Computed values

t-LaNbO$_4$, (001) surface, slab thickness = 5.7 Å; DFT-PBEsol; calculated band gap: 4.2 eV [observed: LaNbO4 (C2/c): optical gap 4.35 eV (from a fit that allows for excitons, at an unstated temperature, by diffuse reflectance, on a powder)]
Nb$_4$As$_3$P in Cm, (010) surface, slab thickness = 6.8 Å; DFT-PBEsol; calculated band gap: 0.0 eV
GeSi$_2$N$_4$ in P2$_1$/m, (010) surface, slab thickness = 4.4 Å; DFT-HSE06; calculated band gap: 1.7 eV
2H-SnS$_2$, 2D slab, 3-layer stack; PBE+D3(BJ); calculated band gap: 1.5 eV [observed: SnS2 (P-3m1): band gap 2.27 eV (monolayer)]
ilmenite MgSnO$_3$; DFT (LDA); calculated band gap: 2.9 eV [observed: MgSnO3 (phase not stated): optical gap 3.38 eV (film, direct allowed, spray-deposited from 1:1 Mg:Sn solution, annealed at 500 C, Tauc plot)]
Fe-Co-Pd compound Fe$_2$CoPd in P4/mmm, (110) surface, slab thickness = 5.8 Å; DFT (LDA); calculated band gap: 0.0 eV
zincblende CdSe in F$\bar{4}$3m, (110) surface, slab thickness = 10.9 Å; DFT (LDA); calculated band gap: 1.3 eV [observed: bulk CdSe (zincblende, F-43m): band gap 1.67 eV]
zinc-blende ZnS in F-43m; rSCAN; calculated band gap: 2.7 eV [observed: band gap 3.7 eV (zincblende, 300 K)]
ruthenium silicide Ru$_2$Si in Pnma, (001) surface, slab thickness = 7.4 Å; DFT-PBEsol; calculated band gap: 0.0 eV
WSnS$_3$Se, 2D slab; DFT-r2SCAN; calculated band gap: 0.0 eV
tungsten ruthenium oxide WRuO$_4$, (100) thin film, ~10 Å thick ({110} of the parent tetragonal lattice); DFT (LDA); calculated band gap: 0.0 eV
Sb$_2$SeTe$_2$ in C2/m; DFT-PBE (remark: doubtful: so small a gap may close between the k-points); calculated band gap: 0.1 eV [observed: Sb2SeTe2 (alloy, R-3m): band gap 0.42 eV (98 K, FTIR)]